First-principles data

When FeNa2O4 in No. 63 is calculated with r²SCAN+U, the net magnetic moment is 0.0 μB/atom.

When the (21-34) surface of In3SnO6 in R-3 is calculated with DFT (r2SCAN), the work function is 4.2 eV.

We ran r²SCAN+rVV10 on MoAsTe2 in No. 164 and found that its bulk modulus is 36 GPa.

When 3C-SiC in No. 216 (gap: HSE06, wavelength: 589, thickness: 500) is calculated with DFT (r2SCAN), the computed Kane energy of the transition across the least direct gap is 12.43 eV.

When Zn3Au3Cs2 in No. 166 is calculated with DFT (r2SCAN), the density is 7.51 g/cm³, the energy above competing phases is 23 meV/atom, the cohesive energy is 2.26 eV/atom and the states at Fermi level is 0.28 per eV per atom.

When YGeSiH4BrF2 in No. 10 is calculated with DFT (r2SCAN), the formation energy is -1.4 eV/atom.

When Mo2WMgN6 (11-20) in No. 160 is calculated with DFT (r2SCAN), the surface energy is 3.5 J/m2.

We ran hybrid DFT (HSE06) on BiDy3K4Se8 in No. 166 (remark: 4f levels left out) and found that its computed band gap is 3.0 eV.

When TlInS2 in I4cm is calculated with hybrid DFT (HSE06), the computed least direct gap is 1.48 eV and the computed band gap with spin-orbit coupling is 1.27 eV. When TlInS2 (C2/c) is measured, the band gap is 2.2 eV (indirect). When TlInS2 (monoclinic layered, C2/c) is measured, the smallest direct gap is 2.28 eV (300 K, optical measurements).

We ran DFT (r2SCAN) on AgCs3 in No. 193 (spin-orbit: if heavy) and found that its logarithmic mean energy of the phonons that couple in r2SCAN, with any correction for spin-orbit coupling is 2.1 meV and its product of λ and the phonons' mean square energy is 2 meV².

We ran DFT (r2SCAN) on FrPaO3 in Pm-3m and found that its computed band gap is 3.0 eV.

We ran DFT (r2SCAN) on L12 Cu3Al in Pm-3m (elements: metals) and found that its energy of the cheapest swap of two unlike atoms is 0.52 eV.

When GeSiN2 in P3m1 is calculated with TASK, the computed excess of the least direct gap over the band gap in TASK is 1.24 eV.

We ran DFT (r2SCAN) on PbHfGeO5 in P-1 and found that its volume is 14 Å³/atom.

We ran DFT (r2SCAN) on Ga2AuCuTe4 in No. 7 (temperature: 300) and found that its lattice thermal conductivity in its best direction at 300 K by the Boltzmann equation in r2SCAN is 1.34 W/(m K), its mean lattice thermal conductivity with one isotope of each element at 300 K by the Boltzmann equation in r2SCAN is 1.20 W/(m K), its share of the heat-carrying phonons' scattering that is by four-phonon collisions at 300 K by the Boltzmann equation in r2SCAN is 22.9 %, its free path beyond which half of the heat is carried at 300 K by the Boltzmann equation in r2SCAN is 79.9 nm, its lattice thermal conductivity along a at 300 K by the Boltzmann equation in r2SCAN is 1.18 W/(m K) and its lattice thermal conductivity along b at 300 K by the Boltzmann equation in r2SCAN is 1.06 W/(m K).

When Co4HfSc in No. 216 (spin-restricted) is calculated with DFT (r2SCAN), the shear modulus is 89.2 GPa and the Young's modulus is 232 GPa.

We ran hybrid DFT (HSE06) on SrLaTiN3 in P4/nmm and found that its computed least direct gap is 1.49 eV.

When NiTe in R3m is calculated with DFT (r2SCAN), the formation energy is -0.2 eV/atom. Experiment gives NiTe (NiAs type, P63/mmc) a formation enthalpy of -37.6 kJ/mol (298 K).

We ran hybrid DFT (HSE06) on RuBa4H10 in No. 65 and found that its computed least direct gap is 1.78 eV.

When HfSe in P4/nmm is calculated with r²SCAN+D4, the net magnetic moment is 0.0 μB/atom.

When Tl2Mg2S3O12 in No. 198 is calculated with hybrid DFT (HSE06), the static dielectric constant is 11.

When Pt3Te4 in No. 164 is calculated with r²SCAN+D4, the shear modulus is 26 GPa and the Young's modulus is 70 GPa.

When Y2SrO4 in No. 62 is calculated with DFT (r2SCAN), the density is 5.35 g/cm³, the energy above competing phases is -11 meV/atom and the cohesive energy is 6.68 eV/atom. Experimentally, it has a density of 5.28 g/cm³ (ceramic, 298 K, bulk density of sintered sample, 98.8% dense).

We ran r²SCAN+rVV10 on Ga2Zn6Sb4Te5 (30-1) in No. 4 and found that its surface energy is 0.6 J/m2.